{"compound": "hexagonal yttrium trihydride", "space_group": "P-3c1, No. 165", "method": "GW (G₀W₀@HSE06)", "calculated energy band gap [eV]": 1.18, "experiment": "optical gap 2.63 eV (hexagonal)"}
{"compound": "AlAgSeS", "space_group": "I212121, No. 24", "method": "GW (G₀W₀@r²SCAN)", "calculated energy band gap [eV]": 2.98}
{"compound": "IrSrGeSi2", "space_group": "I4mm, No. 107", "method": "DFT (r2SCAN)", "calculated energy band gap [eV]": 0.00}
{"compound": "Rb6MnCl8", "space_group": "Fm-3m", "method": "r²SCAN+U+rVV10", "calculated energy band gap [eV]": 4.08}
{"compound": "BiMg2Rb2Sb", "space_group": "P4mm, No. 99", "method": "hybrid DFT (HSE06)", "calculated energy band gap [eV]": 1.39}
{"compound": "ScBiBa2O5", "space_group": "Cmc21, No. 36", "method": "hybrid DFT (HSE06)", "calculated energy band gap [eV]": 3.07}
{"compound": "C7H11Cl4N2Sb", "space_group": "C2/c, No. 15", "method": "hybrid DFT (HSE06)", "calculated energy band gap [eV]": 4.11}
{"compound": "RbCaPSe4", "space_group": "P21/m", "method": "hybrid DFT (HSE06)", "calculated energy band gap [eV]": 2.51}
{"compound": "Hg2CuBaF8", "space_group": "P-1, No. 2", "method": "DFT (r2SCAN)", "calculated energy band gap [eV]": 1.93}
{"compound": "Rb2Fe2O(AsO4)2", "space_group": "Pnma", "method": "hybrid DFT (HSE06)", "calculated energy band gap [eV]": 2.97}
{"compound": "InMnLaSe3", "space_group": "Cmcm, No. 63", "method": "hybrid DFT (HSE06)", "calculated energy band gap [eV]": 2.02}
{"compound": "C9H4N3OSTl", "space_group": "P21/c, No. 14", "method": "hybrid DFT (HSE06)", "calculated energy band gap [eV]": 2.88}
{"compound": "AuAgNb", "space_group": "P4/nmm, No. 129", "method": "DFT (r2SCAN)", "calculated energy band gap [eV]": 0.00}
{"compound": "Zn4PdCa2Ge3", "space_group": "P-4m2, No. 115", "method": "hybrid DFT (HSE06)", "calculated energy band gap [eV]": 0.00}
{"compound": "CdC10N2H8Br2", "space_group": "Cmmm", "method": "hybrid DFT (HSE06)", "calculated energy band gap [eV]": 3.04}
{"compound": "YSb3Te6", "space_group": "P21/m", "method": "hybrid DFT (HSE06)", "calculated energy band gap [eV]": 0.70}
{"compound": "C17H14ClN3O4S", "space_group": "P-1, No. 2", "method": "r²SCAN+rVV10", "calculated energy band gap [eV]": 2.32}
{"compound": "BaZnO2 (barium zincate)", "space_group": "Pna21, No. 33", "method": "hybrid DFT (HSE06)", "calculated energy band gap [eV]": 3.77}
{"compound": "SrInBi", "space_group": "P3m1", "method": "hybrid DFT (HSE06)", "calculated energy band gap [eV]": 0.27}
{"compound": "La6Sb3P2Te", "space_group": "C2/m, No. 12", "method": "r²SCAN+rVV10", "calculated energy band gap [eV]": 0.00}
{"compound": "Al2MgGeN4", "space_group": "I-42m, No. 121", "method": "hybrid DFT (HSE06)", "calculated energy band gap [eV]": 4.71}
{"compound": "Ru2Ba5O10", "space_group": "C2221, No. 20", "method": "hybrid DFT (HSE06)", "calculated energy band gap [eV]": 2.58}
{"compound": "C10H9Mo2N3O8", "space_group": "P-1, No. 2", "method": "hybrid DFT (HSE06)", "calculated energy band gap [eV]": 3.51}
{"compound": "FeSeO4·H2O", "space_group": "C2/c", "method": "hybrid DFT (HSE06)", "calculated energy band gap [eV]": 3.01}
{"compound": "huntite-type LuAl3B4O12", "method": "hybrid DFT (HSE06)", "calculated energy band gap [eV]": 7.71}
{"compound": "TcRb2OCl5", "space_group": "I4mm, No. 107", "method": "r²SCAN+rVV10", "calculated energy band gap [eV]": 0.77}
{"compound": "GaPt2BaGe", "space_group": "P4/nmm, No. 129", "method": "DFT (r2SCAN)", "calculated energy band gap [eV]": 0.00}
{"compound": "Li3NdTb2Se6", "space_group": "C2/m", "method": "hybrid DFT (HSE06)", "remark": "4f levels left out", "calculated energy band gap [eV]": 2.24}
{"compound": "SnHgCl2", "space_group": "R-3m, No. 166", "method": "hybrid DFT (HSE06)", "calculated energy band gap [eV]": 1.99}
{"compound": "Bi3SiO7", "space_group": "P63", "method": "hybrid DFT (HSE06)", "calculated energy band gap [eV]": 0.00}
{"compound": "Au2Er7Te2", "space_group": "C2/m, No. 12", "method": "DFT (r2SCAN)", "remark": "4f levels left out", "calculated energy band gap [eV]": 0.00}
{"compound": "V2Nb2SrO11", "space_group": "Cm, No. 8", "method": "GW (G₀W₀@r²SCAN)", "calculated energy band gap [eV]": 4.01, "experiment": "band gap 2.01 eV (powder, UV-vis diffuse reflectance)"}